Computed values

Q: What does PBE+D3(BJ) give for Bi4SSeTe4 (C2/m, no. 12)?
A: The formation energy from the elements is -0.31 eV per atom.

Q: What does PBE give for Cs2NbSbW2O12 (C2/m, no. 12) (remark: doubtful: it includes the strain energy of another functional's geometry)?
A: The formation energy from the elements is -2.13 eV per atom.

Q: What does RPBE give for Si-site Sn (Sn_Si) (10-fold site) in CoNiSi4 (R-3m, no. 166) (1-in-16 replacement) (remark: doubtful: it includes the strain energy of another functional's geometry)?
A: The substitution energy E_sub is 1.62 eV.

Task: estimate the PBE+D4 result for the (110) surface plane of CuGaAl (F-43m, no. 216) (10.1-Å-thick slab).
Answer: vacuum work function 4.52 eV

Q: What does PBE give for In2PAs (P213)?
A: The bulk modulus B0 is 51 GPa.

Q: What does AM05 give for ordered PtGe0.5Si0.5 (Pmc21, no. 26) (remark: doubtful: it includes the strain energy of another functional's geometry)?
A: The formation energy from the elements is -0.60 eV per atom.

Q: What does PBEsol give for ordered Ta0.5Nb0.5P (Cm, no. 8)?
A: The modulus of rigidity (Hill average) is 117.4 GPa, the polycrystalline Young's modulus (Hill) is 297.0 GPa and the VRH Poisson's ratio is 0.265.

Task: estimate the PBEsol result for Na2MnCoAs2 (P-4m2, no. 115) (remark: doubtful).
Answer: electronic DOS in a window of about ±0.4 eV centered on the Fermi energy 0.580 states/eV per atom, electron spin polarization in an energy window around EF 1.67 % and largest on-site spin moment 2.353 Bohr magnetons

Task: estimate the PBEsol result for ZrPtSi2 (Pmn21, no. 31).
Answer: unit cell dimension a 4.064 angstrom, cell parameter along the b axis 5.751 angstrom, lattice constant c 5.295 angstrom, theoretical density 9.190 g/cc, mean nearest-neighbor separation 2.572 angstrom and minimum atomic pair distance r_min 2.505 angstrom

Task: estimate the PBE result for the (11-20) surface plane of Nb2CN (P3m1, no. 156) (8.1-Å-thick slab).
Answer: electronic DOS in a window of about ±0.2 eV centered on the Fermi energy 0.502 states/eV per atom

Q: What does LDA give for delafossite PtCoO2 (remark: doubtful: it includes the strain energy of another functional's geometry)?
A: The formation energy from the elements is -1.19 eV per atom.

Q: What does r2SCAN+rVV10 give for a neutral Te vacancy (V_Te) in Ge4SSe2Te (Pm, no. 6) (vs. pure elements, 32 atoms/cell)?
A: The formation energy is 1.84 eV.

Task: estimate the MACE-MPA-0+D3(BJ) (machine-learned potential) result for InGa3Sb4 (P-43m).
Answer: modulus of rigidity (Hill average) 22.47 GPa, polycrystalline Young's modulus (Hill) 58.85 GPa, ω_max(Γ) of the simulation cell 205.9 cm-1, energy of mixing ΔE_mix (reference states: InSb and GaSb, both in space group F-43m) 7.139 meV per atom, VRH Poisson's ratio 0.309 and HV (empirical estimate) 3.393 GPa

Task: estimate the r2SCAN+D3(BJ) result for a neutral Hg vacancy in HgAlInS2Se2 (C2) (35-atom cell, from the pure elements) (remark: doubtful: it includes the strain energy of another functional's geometry).
Answer: formation energy 3.07 eV

Task: estimate the PBE result for a neutral N vacancy (V_N) (next to 4 B) in GaAlB2N4 (P3m1, no. 156) (vs. pure elements, 32 atoms/cell) (remark: doubtful: it includes the strain energy of another functional's geometry).
Answer: formation energy 5.69 eV

Task: estimate the PBE result for InBN2 (P-4m2, no. 115).
Answer: V/N 10.3 Å^3/atom

Q: What does PBEsol give for the (110) surface plane of antifluorite sodium telluride (10.2-Å-thick slab)?
A: The ionisation energy is 4.70 eV.

Task: estimate the PBEsol result for CuPt-ordered Ga0.5Al0.5As.
Answer: calculated min. direct gap 0.815 eV

Task: estimate the PBEsol result for the (11-20) surface plane of AgCuAl3 (P3m1, no. 156) (6.3-Å-thick slab).
Answer: electronic DOS in a window of about ±0.2 eV centered on the Fermi energy 0.277 states/eV per atom

Q: What does LDA give for ST12 silicon?
A: The V/N is 17.5 Å^3/atom.
Measurements on Si (Fd-3m) find a volume of 20.02 Å³/atom (300 K, diffraction).

Q: What does PET-MAD-S 1.6 (machine-learned potential) give for the (11-20) surface plane of dimolybdenum nitride (R-3m, no. 166) (7.2-Å-thick slab)?
A: The surface formation energy is 3.18 J/m2.

Q: What does r2SCAN give for the (110) surface of TaO2 (I41/amd) (7.1 Å film) (remark: doubtful)?
A: The vacuum work function is 3.52 eV.

Task: estimate the PBE+D3(BJ) result for ordered SnSe1.25S0.75 (Cm, no. 8).
Answer: V/N 24.5 Å^3/atom

Task: estimate the PBE result for NbNO (C2/m, no. 12).
Answer: mean separation ⟨d⟩ between niobium and its 6 closest neighbors 2.076 angstrom